In2AlAs3 [P3m1, no. 156]
functional: DFT (PBEsol)
elastic stiffness constant C33: 114.8 GPa
elastic stiffness constant C44: 26.30 GPa
VRH Poisson's ratio: 0.287
hardness (Vickers, empirical estimate): 4.539 GPa
polycrystalline P-wave velocity: 4.461 km/s
polycrystalline transverse sound velocity: 2.439 km/s

NaInSe2 [R-3m, no. 166], at 1 gigapascals
functional: DFT (PBEsol)
elastic stiffness constant C33: 66.02 GPa
elastic stiffness constant C44: 25.78 GPa
VRH Poisson's ratio: 0.257
polycrystalline P-wave velocity: 3.961 km/s
polycrystalline transverse sound velocity: 2.266 km/s
Debye temperature from elastic wave velocities: 262.6 K

α-germanium(II) telluride [R3m, no. 160], +1% biaxial strain parallel to (0001)
functional: DFT (PBEsol)
elastic stiffness constant C33: 55.67 GPa
elastic stiffness constant C44: 33.78 GPa
strain energy E_s: 1.605 meV per atom
mean in-plane normal stress in the tension-positive convention: 0.972 GPa
VRH Poisson's ratio: 0.211
polycrystalline P-wave velocity: 3.625 km/s
measured: unstrained GeTe (R3m): Poisson's ratio = 0.27 (resonant ultrasound spectroscopy at room temperature), longitudinal speed of sound = 3.3 km/s (polycrystal, resonant ultrasound spectroscopy)

InGaN2 [P-4m2, no. 115]
functional: DFT (PBEsol)
elastic stiffness constant C33: 220.0 GPa
elastic stiffness constant C44: 105.0 GPa
VRH Poisson's ratio: 0.298
hardness (Vickers, empirical estimate): 11.16 GPa
polycrystalline P-wave velocity: 6.228 km/s
polycrystalline transverse sound velocity: 3.340 km/s

B3N2As [I-4m2, no. 119], -1.6% biaxial strain parallel to (001)
functional: DFT (PBEsol)
elastic stiffness constant C33: 563.9 GPa
elastic stiffness constant C44: 262.5 GPa
strain energy E_s: 7.443 meV per atom
mean in-plane normal stress in the tension-positive convention: -9.429 GPa
VRH Poisson's ratio: 0.174
polycrystalline P-wave velocity: 11.16 km/s

HfTiC2 [P4/nmm, no. 129]
functional: r2SCAN meta-GGA
elastic stiffness constant C33: 520.1 GPa
elastic stiffness constant C44: 181.9 GPa
VRH Poisson's ratio: 0.194
polycrystalline P-wave velocity: 7.401 km/s
polycrystalline transverse sound velocity: 4.558 km/s
Debye temperature from elastic wave velocities: 665.2 K

YGaN2 [P3m1, no. 156]
functional: DFT (PBEsol)
elastic stiffness constant C33: 179.4 GPa
elastic stiffness constant C44: 29.99 GPa
VRH Poisson's ratio: 0.369
polycrystalline P-wave velocity: 5.813 km/s
polycrystalline transverse sound velocity: 2.651 km/s
Debye temperature from elastic wave velocities: 363.8 K

Nb4CN3 [P4/mmm]
functional: DFT (PBEsol)
elastic stiffness constant C33: 724.5 GPa
elastic stiffness constant C44: 108.6 GPa
VRH Poisson's ratio: 0.282
polycrystalline P-wave velocity: 8.167 km/s
polycrystalline transverse sound velocity: 4.502 km/s
Debye temperature from elastic wave velocities: 679.2 K

Zn2STe [P-4m2, no. 115], -1.5% biaxial strain parallel to (001)
functional: DFT (PBEsol)
elastic stiffness constant C33: 92.51 GPa
elastic stiffness constant C44: 35.48 GPa
strain energy E_s: 3.077 meV per atom
mean in-plane normal stress in the tension-positive convention: -1.248 GPa
VRH Poisson's ratio: 0.317
polycrystalline P-wave velocity: 4.434 km/s

chalcopyrite copper indium ditelluride, at 3 gigapascals
functional: DFT (PBEsol)
elastic stiffness constant C33: 80.98 GPa
elastic stiffness constant C44: 28.88 GPa
VRH Poisson's ratio: 0.357
polycrystalline P-wave velocity: 3.804 km/s
polycrystalline transverse sound velocity: 1.795 km/s
Debye temperature from elastic wave velocities: 197.7 K
measured: CuInTe2 (I-42d): longitudinal speed of sound = 3.52 km/s (at room temperature, by ultrasonic pulse-echo, on a polycrystal), transverse speed of sound = 1.85 km/s (at room temperature, by ultrasonic pulse-echo, on a polycrystal); CuInTe2 (chalcopyrite, I-42d) at ambient pressure: Debye temperature = 195 K (calorimetric, 0 K value, low-temperature specific heat); CuInTe2 (I-42d) at ambient pressure: Poisson's ratio = 0.313

TaNbN2 [P-3m1, no. 164]
functional: DFT (PBEsol)
elastic stiffness constant C33: 664.0 GPa
elastic stiffness constant C44: 221.0 GPa
VRH Poisson's ratio: 0.243
polycrystalline P-wave velocity: 7.327 km/s
polycrystalline transverse sound velocity: 4.269 km/s
Debye temperature from elastic wave velocities: 645.2 K

rhombohedral tetraaluminium tricarbide, -0.5% biaxial strain parallel to (0001)
functional: DFT (PBEsol)
elastic stiffness constant C33: 373.8 GPa
elastic stiffness constant C44: 105.1 GPa
strain energy E_s: 0.861 meV per atom
mean in-plane normal stress in the tension-positive convention: -2.221 GPa
VRH Poisson's ratio: 0.224
polycrystalline P-wave velocity: 10.41 km/s

SrGaSnH [P3m1, no. 156], +0.8% biaxial strain parallel to (0001)
functional: DFT (PBEsol)
elastic stiffness constant C33: 51.92 GPa
elastic stiffness constant C44: 32.02 GPa
strain energy E_s: 1.038 meV per atom
VRH Poisson's ratio: 0.187
polycrystalline P-wave velocity: 3.999 km/s
polycrystalline transverse sound velocity: 2.481 km/s

Ru5Ir [R32, no. 155]
functional: DFT (PBEsol)
elastic stiffness constant C33: 719.8 GPa
elastic stiffness constant C44: 197.2 GPa
ħω_p (directional average): 7.979 eV
intraband plasma frequency ω_p (E ∥ ab): 7.667 eV
Drude plasma frequency for light polarized along c: 8.571 eV
bulk resistivity × MFP, directional mean: 5.233 10⁻¹⁶ Ω m²

TiTaWAl5 [P4/mmm, no. 123]
functional: DFT (PBEsol)
elastic stiffness constant C33: 204.3 GPa
elastic stiffness constant C44: 94.53 GPa
VRH Poisson's ratio: 0.304

SnSiO4 [I-4]
functional: DFT (PBEsol)
elastic stiffness constant C33: 33.70 GPa
elastic stiffness constant C44: 12.68 GPa
VRH Poisson's ratio: 0.222
polycrystalline P-wave velocity: 3.351 km/s
polycrystalline transverse sound velocity: 2.004 km/s
Debye temperature from elastic wave velocities: 252.6 K

TaWCo6 [P-6m2, no. 187]
functional: DFT (PBEsol)
elastic stiffness constant C33: 558.5 GPa
elastic stiffness constant C44: 131.7 GPa
VRH Poisson's ratio: 0.284
polycrystalline P-wave velocity: 6.128 km/s
polycrystalline transverse sound velocity: 3.368 km/s
Debye temperature from elastic wave velocities: 497.7 K

Sc2InN3 [I4/mmm, no. 139], [001] axis strained uniaxially by +1.2%
functional: DFT (PBEsol)
elastic stiffness constant C33: 297.0 GPa
elastic stiffness constant C44: 135.4 GPa
strain energy E_s: 1.300 meV per atom
uniaxial stress σ (positive in tension): 3.098 GPa
VRH Poisson's ratio: 0.225
polycrystalline P-wave velocity: 7.929 km/s

ZrWAl6 [P4/mmm, no. 123]
functional: DFT (PBEsol)
elastic stiffness constant C33: 263.7 GPa
elastic stiffness constant C44: 104.1 GPa
VRH Poisson's ratio: 0.210
polycrystalline P-wave velocity: 6.642 km/s
polycrystalline transverse sound velocity: 4.025 km/s
Debye temperature from elastic wave velocities: 526.7 K

SnGeO4 [I-4m2, no. 119]
functional: DFT (PBEsol)
elastic stiffness constant C33: 229.2 GPa
elastic stiffness constant C44: 56.54 GPa
VRH Poisson's ratio: 0.330
polycrystalline P-wave velocity: 6.535 km/s
polycrystalline transverse sound velocity: 3.290 km/s
Debye temperature from elastic wave velocities: 477.6 K

TiTaNbC3 [I4mm, no. 107]
functional: DFT (PBEsol)
elastic stiffness constant C33: 686.6 GPa
elastic stiffness constant C44: 184.2 GPa
VRH Poisson's ratio: 0.214
polycrystalline P-wave velocity: 8.069 km/s
polycrystalline transverse sound velocity: 4.865 km/s
Debye temperature from elastic wave velocities: 727.6 K

LaRuGa [P4/nmm]
functional: r2SCAN meta-GGA
elastic stiffness constant C33: 73.70 GPa
elastic stiffness constant C44: 9.66 GPa
ħω_p (directional average): 2.066 eV
intraband plasma frequency ω_p (E ∥ ab): 2.150 eV
Drude plasma frequency for light polarized along c: 1.889 eV
bulk resistivity × MFP, directional mean: 38.68 10⁻¹⁶ Ω m²

YScInN3 [P3m1]
functional: DFT (PBEsol)
elastic stiffness constant C33: 344.1 GPa
elastic stiffness constant C44: 88.12 GPa
VRH Poisson's ratio: 0.261
polycrystalline P-wave velocity: 7.143 km/s
polycrystalline transverse sound velocity: 4.060 km/s
Debye temperature from elastic wave velocities: 577.0 K

IrO2 [P42/mnm], at 6 GPa
functional: DFT (PBEsol)
elastic stiffness constant C33: 714.1 GPa
elastic stiffness constant C44: 109.5 GPa
VRH Poisson's ratio: 0.364